DFT results

Measurements on CrB2 (P6/mmm) find a formation enthalpy of -119.4 kJ/mol (298 K, solute-solvent drop calorimetry). r2SCAN0 predicts that AlB2-type chromium diboride has a formation energy of -0.23 eV per atom. Experimentally, La4InSbS9 (P41212) has an optical gap of 2.07 eV. BLYP gives La4InSbS9 (space group P41212) a computed band gap of 2.20 eV. PBE+D3 predicts that SmNbO4 (space group C2/c) has an electronic permittivity of 4.78. In the lab, K2Mg(CO3)2 (R-3m) shows a bulk modulus of 57 GPa (single crystal, synchrotron single-crystal XRD in a diamond-anvil cell). r2SCAN, Reuss's bound, as under hydrostatic pressure gives potassium magnesium carbonate (space group R3̄m) a bulk modulus of 56 GPa. r2SCANh gives K2SO4 (space group Pnma) a bulk modulus of 35 GPa. GGA-PBEsol gives Ba3InS4Cl (space group I4/mcm) a formation energy of -1.84 eV per atom. Experiment gives KCu3S2 (C2/m) a band gap of 1.46 eV (powder, UV-vis absorption). HSE06 hybrid DFT gives KCu₃S₂ (space group C2/m) (using the r²SCAN-relaxed structure) a computed least direct gap of 1.62 eV. As measured, Pb4Ga4GeS12 (P-421c) has a band gap of 2.28 eV (optical absorption edge). HSE06, corrected for spin-orbit coupling gives Pb₄Ga₄GeS₁₂ (space group P4̄2₁c) a computed least direct gap of 3.03 eV. Experimentally, LaSb (Fm-3m) has a formation enthalpy of -261.1 kJ/mol (300 K, direct-reaction isoperibol calorimetry). vdW-DF2 predicts that rock-salt LaSb (space group Fm-3m) has a formation energy of -1.31 eV per atom. Measurements on Sc5Ga3 (P63/mcm) find a formation enthalpy of -475 kJ/mol (give or take 0.021, by high-temperature direct synthesis calorimetry). PET-MAD (a learned potential that was trained on r2SCAN), at its own relaxed structure and not DFT's predicts that Sc₅Ga₃ (space group P6₃/mcm) has a formation energy of -0.62 eV per atom. LAK predicts that Na₂Be₄(B₂O₅)(BO₃)₂ (space group P1) has a computed band gap of 5.53 eV. Experimentally, Cu3Sn (Cmcm) has a = 5.521, b = 47.781, c = 4.334 Å (293 K, diffraction, on the paper's own axes). optB86b-vdW gives ε-Cu₃Sn (space group Cmcm) a lattice constant a of 5.520 Å, a lattice constant b of 48.268 Å and a lattice constant c of 4.282 Å. BLYP predicts that BaTiSi₃O₉ (space group P6̄c2) has an isotropic shear modulus of 55.9 GPa, an isotropic Young's modulus of 142 GPa, an isotropic Poisson's ratio of 0.271, an elastic constant C11 of 172 GPa, an elastic constant C12 of 57.8 GPa and an elastic constant C13 of 69.3 GPa. DFT-LDA predicts that alpha-strontium metatantalate has a formation energy of -3.37 eV per atom. When La3S4 (I-43d) is measured, the volume is 23.76 Å³/atom (diffraction). revPBE gives La₃S₄ (space group I4̄3d) a volume of 24.4 Å³ per atom. In the lab, LiEuPSe4 (Ama2) shows a band gap of 2.0 eV. HSE06 hybrid DFT gives LiEuPSe₄ (space group Ama2) a computed least direct gap of 1.75 eV.